At the DFT-HSE06 level, Ti2PtSi2 [C2/m] shows a computed band gap of 0.0 eV. At the DFT-r2SCAN level, Sc4AsSe3 [Cmmm] (+3% biaxial strain in the (001) plane) shows a lowest zone-centre optic mode frequency (negative when imaginary) of 87.23 cm-1. According to DFT-PBEsol, Ga4Al3P3Sb4 [R3m] has a lowest zone-centre optic mode frequency (negative when imaginary) of 30.31 cm-1. At the DFT-PBEsol level, Na5H4Cl [Immm] (remark: doubtful) shows an electron effective mass of 0.54 m_0. At the DFT-PBEsol level, kotulskite (PdTe) [P63/mmc] (-1.5% [0001] uniaxial strain) shows a V/N of 21 Å^3/atom. Experiment gives unstrained PdTe (P63/mmc) a volume of 21.17 Å³/atom (diffraction). According to DFT-PBEsol, MoNi [Pmma] has a formation energy per atom of 0.0 eV atom⁻¹. At the DFT (LDA) level, LiO4Cl [I-42m] (remark: without LO-TO splitting) shows a highest phonon wavenumber at q = 0 (without LO–TO splitting) of 1052 cm-1. At the DFT-PBEsol level, LuHOSe [P21/m] (remark: without LO-TO splitting) shows a highest phonon wavenumber at q = 0 (without LO–TO splitting) of 3432 cm-1. According to DFT-PBEsol, InBr2I [P63/mmc] has a hole effective mass m_h* harmonically averaged over directions of 1.181 m_0, an elastic stiffness constant C11 of 8.68 GPa, an elastic stiffness constant C12 of 8.11 GPa, an elastic stiffness constant C13 of 15.50 GPa and an elastic stiffness constant C33 of 32.40 GPa. At the DFT-r2SCAN level, Ga3AlAsSb3 [P3m1] (-3% uniaxial strain along [11-20], other dimensions held) shows a lowest zone-centre optic mode frequency (negative when imaginary) of 38.91 cm-1. According to DFT-HSE06, AuGe [P63/mmc] (remark: without LO-TO splitting) has a highest phonon wavenumber at q = 0 (without LO–TO splitting) of 170 cm-1. According to SevenNet-l3i5 (machine-learned potential), GaAlNP [P3m1] (-0.75% [11-20] uniaxial strain) has a V/N of 15 Å^3/atom. At the DFT-PBEsol level, Zr2Al [P63/mmc] (at the lattice parameters of Ti2Al) shows a near-Fermi-level density of states (DOS, window half-width ≈ 0.2 eV) of 0.758 states/eV per atom. According to DFT-PBEsol, Sc2RhPt [P4/mmm] has an incompressibility of 152 GPa. According to DFT-HSE06, Ni6SnPb [Cmmm] has a computed band gap of 0.0 eV. According to rVV10, TiZr2S2Se4 [C2/m] has a formation energy per atom of -1.4 eV atom⁻¹. According to DFT-PBEsol, AgBiSF2 [Cmcm] has a hole effective mass m_h* harmonically averaged over directions of 1.458 m_0. According to DFT-r2SCAN, Ru3GeSi2 [P4/mmm] has a lattice parameter a of 2.942 Å, a c-axis lattice parameter of 8.863 Å, a calculated density of 9.351 g/cm^3 and a mean distance to the closest neighbouring atom of 2.538 Å. At the DFT-HSE06 level, CaIrNiSi2 [I-4m2] shows an incompressibility of 131 GPa. According to DFT-r2SCAN, Ba2SiGeO6 [Fm-3m] (remark: doubtful) has an orientationally averaged electronic relative permittivity ε_r,∞ of 4.958 and a long-wavelength refractive index n_∞ averaged over polarisation directions of 2.227. At the DFT-HSE06 level, Mg2Pb2SnS5 [R3m] (at 2 GPa) shows a computed min. direct gap of 1.166 eV. At the PET-OMat-S (machine-learned potential) level, YTlSnI6 [P312] shows an elastic stiffness constant C44 of 4.40 GPa, a ν (Hill average) of 0.322, a longitudinal sound speed in the polycrystalline material of 1.909 km/s, an aggregate shear-wave velocity V_S of 0.979 km/s and a Debye temperature (elastic) of 89.91 K. According to DFT-HSE06, Hf2SnS3Te3 [P3m1] has a computed band gap of 0.0 eV. At the PET-OMat-S (machine-learned potential) level, RuWP2 [P63/mmc] shows a lowest zone-centre optic mode frequency (negative when imaginary) of 93.02 cm-1.